First-principles data

We ran r²SCAN on Li3Pd2CuH9 [R-3m] and found that its volumetric mass density is 3.76 g/cm^3, its decomposition energy ΔEd (compound minus competing phases) is 126 meV/atom, its E_coh is 2.67 eV per atom and its N(EF) is 0.12 per eV per atom.
When IrSbAs [P2_1/c] is calculated with r2SCAN+rVV10, the ΔHf is -0.5 eV per atom.
When Th2N2S [P-3m1] is calculated with HSE06, the computed energy band gap is 2.4 eV.
We ran r²SCAN on Ge9O3N10 [P2_1/m] and found that its ΔHf is -0.5 eV per atom.
We ran r²SCAN on SmLu3O6 [Ia-3] and found that its ΔHf is -3.8 eV per atom.
We ran r2SCAN+rVV10 on Mg2In4Se3S5 [R3m] and found that its average volume per atom is 24 A^3/atom.
We ran r²SCAN on α-dicobalt silicide and found that its magnetic moment per atom is 0.5 μB/atom.
We ran r²SCAN on Sr4Ta3VO12 [R-3] and found that its magnetic moment per atom is 0.1 μB/atom.
When LuSc2N2 [P-3m1] is calculated with r²SCAN, the r2SCAN resistivity of a square wire of width 8 nm at room temperature is 29.8 uOhm cm.
When ScTaCo2BiSb [I-4] is calculated with r²SCAN, the average volume per atom is 18 A^3/atom.
When AgGaSi2As4 [I-4] (temperature: 300, grain: 50) is calculated with Boltzmann equation in PET-MAD, on a structure that the potential relaxed and DFT didn't, the MLIP-BTE fraction of phonon thermal conductivity arising from intermode tunneling at room temperature is 1.10 %, the 4ph share of the total scattering rate of heat-carrying phonons at room temperature (phonon BTE with an ML potential) is 15.9 %, the phonon mean free path at 50% cumulative lattice thermal conductivity at room temperature (BTE, machine-learning potential) is 81.6 nm, the 300 K lattice thermal conductivity (LTC) along a from the Peierls–Boltzmann equation using a machine-learned potential is 7.84 W/mK, the phononic thermal conductivity κph parallel to the crystallographic b axis at room temperature from the BTE with a machine learning potential (MLP) is 7.84 W/mK and the c-axis κ_lat at room temperature from Boltzmann transport with a machine-learned force field is 5.41 W/mK.
We ran HSE06 on GeSi3C4 [I-42m] (temperature: 300) and found that its HSE06 κph(300 K) along the crystallographic c axis from the Peierls–Boltzmann equation is 191.34 W/mK.
We ran PBEsol on CaCu5 [P6/mmm] and found that its volumetric mass density is 6.84 g/cm^3, its decomposition energy ΔEd (compound minus competing phases) is -25 meV/atom and its N(EF) is 0.41 per eV per atom.
We ran r2SCAN+rVV10 on ZnSiSb2 [I-42d] and found that its ΔHf is 0.0 eV per atom.
We ran r²SCAN on the (10-11) surface of LiLa2Mg3 [R-3m] and found that its surface energy γ is 0.8 J m-2.
When zinc diarsenide [P4_12_12] (temperature: 300) is calculated with Boltzmann equation in PET-MAD, on a structure that the potential relaxed and DFT didn't, the isotropic average of the lattice thermal conductivity κl at room temperature from MLP-based BTE calculations is 10.30 W/mK, the lattice thermal conductivity (LTC) along the highest-LTC direction, MLFF-based BTE, 300 K is 11.18 W/mK, the lattice thermal conductivity along the least conductive direction at room temperature (BTE, machine-learned potential) is 8.53 W/mK, the ratio of κL along the most conductive direction to that along the least conductive at room temperature (Boltzmann transport, ML interatomic potential) is 1.31, the average isotopically pure lattice thermal conductivity at room temperature (BTE, machine-learning potential) is 10.42 W/mK and the phonon ⟨Γ/ω⟩ at room temperature (MLIP, BTE) is 0.81 %.
We ran r²SCAN on V3Mn3Si2 [R32] and found that its ΔHf is -0.4 eV per atom.
When Sc3P2S [Immm] is calculated with r²SCAN, the volumetric mass density is 3.43 g/cm^3, the decomposition energy ΔEd (compound minus competing phases) is -8 meV/atom and the N(EF) is 0.27 per eV per atom.
We ran a thermal average over PBEsol's bands (fitted to HSE06's, with spin-orbit coupling) on 2H-tungsten diselenide and found that its electron conductivity mass m*c from the HSE06 band structure is 0.506 m₀.
When BiZrNbO6 [Pna21] is calculated with HSEsol, the magnetic moment per atom is 0.0 μB/atom.
When ScAuSi [F-43m] is calculated with r²SCAN, the compression modulus is 103 GPa.
We ran r²SCAN on Be2SnSiP4 [P-4m2] and found that its ΔHf is -0.3 eV per atom.
When LiMgTi2TaC2O3 [P6_3mc] is calculated with r²SCAN, the ΔHf is -2.1 eV per atom.
When LiCaO [P4_2/mmc] is calculated with r²SCAN, the average volume per atom is 15 A^3/atom.
When Ba2MoO5 [P2_12_12_1] is calculated with DD-RSH-CAM with spin-orbit coupling, the computed energy band gap is 5.2 eV.
When ScTi2N3 [Immm] is calculated with r²SCAN, the ΔHf is -2.0 eV per atom.
We ran HSE06 on monoclinic InGaO3 and found that its computed smallest valence-to-conduction band separation at the same k-point is 3.47 eV and its computed band gap in the presence of spin-orbit coupling is 3.42 eV. Experimentally, it has a band gap of 3.3 eV (β-Ga2O3 type, approximate).
We ran r2SCAN+rVV10 on Ga4As4H4ICl3 [Pm] and found that its magnetic moment per atom is 0.0 μB/atom.
When hafnium dichloride [P6_3/mmc] (temperature: 300) is calculated with Boltzmann equation in r2SCAN+D4, the mean phonon thermal conductivity κph at room temperature calculated using r2SCAN with van der Waals corrections is 45.3 W/mK, the worst-direction phonon thermal conductivity kph at room temperature (Boltzmann transport, r2SCAN) is 0.91 W/mK, the ratio of κL in the most conductive direction to that in the least conductive at room temperature (Boltzmann transport, r²SCAN) is 73.80, the average phonon linewidth-to-frequency ratio at room temperature from the Boltzmann transport equation with r2SCAN is 0.36 % and the relative coherence contribution to the lattice thermal conductivity at room temperature (BTE, r2SCAN) is 0.11 %.
When Ba3Pt [Pnma] is calculated with r²SCAN, the average volume per atom is 45 A^3/atom.
We ran HSE06 on rock-salt germanium telluride and found that its average volume per atom is 26 A^3/atom. As measured, it has a volume of 27.27 Å³/atom (diffraction).
We ran r²SCAN on AgZn2InS4 [Pmn2_1] and found that its ΔHf is -0.8 eV per atom.